Simulation summary

Formula, Symmetry, Case, observed, Functional, V/N [Å3/atom]
BiSb₃Se₆, Pmc2₁, -, -, r2SCAN+rVV10, 28
NaLiS, P4/nmm, -, -, r2SCAN, 17
Li₂Ca₂Ta₃O₁₀, I4/mmm, -, volume = 11.85 Å³/atom (diffraction), r2SCAN, 12
MgSnF4, C2, -, -, r2SCAN+rVV10, 14
Ag2HfS3, Cmce, -, volume = 20.21 Å³/atom (diffraction), r2SCAN, 20
LiPrGe2, Pnma, -, "volume = 20.54 Å³/atom (200 K, diffraction)", r2SCAN, 21
Ag₂GeO₃ (silver metagermanate), P2₁2₁2₁, -, -, r2SCAN+rVV10, 14
CsNa₂PrSb₂O₆, P3̄, -, -, r2SCAN+rVV10, 20
SmCu2Sn2, P4/nmm, -, -, r2SCAN, 21
Cs₂NaVO₄, P2₁/m, -, volume = 20.14 Å³/atom (diffraction), r2SCAN, 19
ZnCrF₅, C2/c, -, -, r2SCAN+U, 12
ordered Sc₀.₁₂₅Ga₀.₈₇₅N, Cm, -, -, r2SCAN, 12
beta-Sr₂CrO₄, -, -, volume = 14.80 Å³/atom (diffraction), r2SCAN+U, 15
Fe4Ni5, I4/mmm, -, -, r2SCAN, 11
Zn2GeS4, I-4, -, -, r2SCAN, 21
LiNdCu₂P₂, P3̄m1, -, -, r2SCAN, 16
1T-Nb2CS2, P-3m1, -, volume = 15.82 Å³/atom (diffraction), vdW-DF3-opt2, 16
Ba₃SrMg₂Si₄O₁₄, Cm, -, -, r2SCAN, 15
Mn₅CrO₈, C2/m, -, -, r2SCAN+U, 11
NaScTe₂, R3̄m, -, -, r2SCAN, 29
PtCrO₄, Cmmm, -, -, r2SCAN+U, 10
SrCu₂CdSn, Cm, no spin, -, r2SCAN, 22
CaNi₂Zn₃, P6/mmm, -, -, r2SCAN, 15
CoTiO₃ (cobalt metatitanate), R3c, -, CoTiO3 (R-3): volume = 10.31 Å³/atom (diffraction), r2SCAN+U, 10
CuMg₉O₁₀, C2/m, -, -, r2SCAN+U, 9
Ba₂MgSi₂O₇ (dibarium magnesium disilicate), P4̄2₁m, -, -, r2SCAN, 15
CeAl₂Si₂, P3̄m1, -, -, r2SCAN, 21
Y3Co3Ga8, Immm, -, -, r2SCAN, 17
Sr2CaTeO6, P21/c, -, volume = 13.91 Å³/atom (diffraction), r2SCAN, 14
LaMoO₄, C2/c, -, -, r2SCAN+U, 14
Pb₂HfTiO₆, I4mm, -, -, r2SCAN, 13
PdAl₂, Fm3̄m, -, -, r2SCAN, 17